Band gap: calculated and measured

CdCr2S4 thiospinel: calculated: PW91 0.62 eV; r²SCAN 1.31 eV; vdW-DF3-opt2 0.33 eV; PBEsol 0.20 eV; HSE06 1.98 eV; AM05 0.15 eV; PBE0 2.66 eV; CAM-B3LYP, on the r2SCAN structure 4.62 eV | measured: 1.57 eV (optical gap, spinel, optical measurements)
AgSbS2 (Cc): calculated: HSE06 0.95 eV; r²SCAN 0.54 eV | measured: 1.72 eV (miargyrite, monoclinic, powder, diffuse reflectance spectroscopy)
VO2 (P-1): calculated: HSE06 1.78 eV; LDA 0.00 eV; PBEsol 0.00 eV; r²SCAN 0.00 eV; r2SCAN+U 0.14 eV; PBEsol+DMFT 0.89 eV | measured: 0.6 eV (infrared micro-reflectance and micro-ellipsometry)
PtS (P42/mmc): calculated: GW (G0W0 from PBEsol) 1.20 eV; rev-vdW-DF2 0.15 eV; mBJ, on the r2SCAN structure 0.95 eV; GW (G0W0 from r2SCAN) 1.35 eV; HSE06 1.66 eV; LDA 0.46 eV; PBEsol 0.46 eV; HLE17 0.33 eV | measured: 0.8 eV (optical gap, 298 K); 0.64 eV (thermal gap); 1.4 eV (powder, diffuse reflectance)
Y3Ga5O12 (Ia-3d): calculated: HSE06 5.35 eV; PBE 3.36 eV; mBJ 5.76 eV; PBEsol 3.52 eV; vdW-DF-cx 3.53 eV; G0W0 from PBE, on the r2SCAN structure 5.70 eV; r2SCAN0, on the r2SCAN structure 6.50 eV; PBE0 6.08 eV | measured: 6.6 eV (garnet, 298 K)
NpPd5Al2 (I4/mmm): calculated: r²SCAN 0.00 eV | measured: 0 eV (a metal, no gap)
Y2Ir3Ge5 (Ibam): calculated: r²SCAN 0.00 eV | measured: 0 eV (a metal, no gap)
spinel Tm2CdS4: calculated: LDA 0.00 eV; r2SCAN+U, with Tm³⁺ and U = 5 eV, on the r2SCAN structure 1.54 eV | measured: 2.4 eV (optical gap, spinel, approximate, optical absorption)
ZrRe2 (P63/mmc): calculated: revTPSS 0.00 eV; PBEsol 0.00 eV; vdW-DF-C09 0.00 eV; rSCAN 0.00 eV; r²SCAN 0.00 eV; PBE 0.00 eV; LDA 0.00 eV; AM05 0.00 eV | measured: 0 eV (a metal, no gap)
BaCuSF (P4/nmm): calculated: HSE06 2.76 eV; PBE 1.61 eV; r2SCAN's gap plus its shift to 300 K, by r2SCAN's harmonic phonons, and in part a learned potential's expansion of a structure that it relaxed and DFT didn't, on the r2SCAN structure 1.59 eV; an optimally tuned hybrid with spin-orbit coupling 3.23 eV; r²SCAN 1.86 eV; PBEsol 1.49 eV; PBE0 3.47 eV; LDA 1.44 eV | measured: 3.2 eV (298 K, bulk sample, undoped)
iridarsenite (IrAs2): calculated: PBE0, on the r2SCAN structure 1.94 eV; PBE0 2.06 eV; TASK, on the r2SCAN structure 0.97 eV; GW (G0W0 from HSE06) 1.37 eV; vdW-DF2 0.51 eV; HSE06, corrected for spin-orbit coupling 1.39 eV; mBJ 0.92 eV; B3LYP 1.52 eV | measured: 1.0 eV (optical gap, 298 K, approximate)
Cd4GeS6 (Cc): calculated: PBE 1.31 eV; HSE06 2.44 eV; r²SCAN 1.86 eV; PBEsol 1.29 eV; r2SCAN+rVV10 1.84 eV; HSEsol 2.37 eV; r2SCANh 2.48 eV; LDA 1.18 eV | measured: 2.49 eV (single crystal, direct, photocurrent quantum yield spectra); 2.52 eV